{"compound": "BaSrAsSbO6", "space_group": "Cm", "method": "DFT-HSE06", "calculated smallest direct gap [eV]": 2.818}
{"compound": "NaLiTeO4", "space_group": "I-4", "system": "+0.8% axial strain in the [110] direction", "method": "DFT-PBEsol", "calculated smallest direct gap [eV]": 3.076}
{"compound": "CsPSSe2", "space_group": "Immm", "method": "DFT (LDA)", "calculated smallest direct gap [eV]": 0.920}
{"compound": "zircon-type ScVO4", "method": "HSE03", "calculated smallest direct gap [eV]": 3.893, "experiment": "optical gap = 3.49 eV (77 K, lowest band of the luminescence excitation spectrum)"}